DFT results

[PET-OMAD-S (machine-learned potential)] Sr2IrH5 (I4mm, tetragonal): cell volume per atom = 13 Å3/atom
[r²SCAN] hexagonal nickel antimonide: cell volume per atom = 17 Å3/atom [experiment: volume 17.22 Å³/atom (diffraction)]
[SCAN+rVV10] CaCdO2 (P3121, trigonal): cell volume per atom = 16 Å3/atom
[r²SCAN] RuIr3 (I4/mmm): cell volume per atom = 14 Å3/atom
[SCAN] Heusler TiRu2Ga (Fm-3m): cell volume per atom = 14 Å3/atom
[LDA] LiZrRhPb (F-43m): cell volume per atom = 17 Å3/atom
[PET-OMat-S (machine-learned potential)] LiZrIrPb (F-43m, cubic): cell volume per atom = 18 Å3/atom
[PBEsol0] CsRb2I3 (P-3m1): cell volume per atom = 51 Å3/atom
[LDA] Sc3In4Si2 (P-62m): cell volume per atom = 20 Å3/atom
[HSE12+SOC] Ta3Zr3CN2 (P3m1, trigonal): cell volume per atom = 15 Å3/atom
[r²SCAN] Nb2Ta3 (C2/m, monoclinic): cell volume per atom = 18 Å3/atom
[r²SCAN] wurtzite cadmium oxide: cell volume per atom = 16 Å3/atom [experiment: CdO (Fm-3m): volume 12.94 Å³/atom (diffraction)]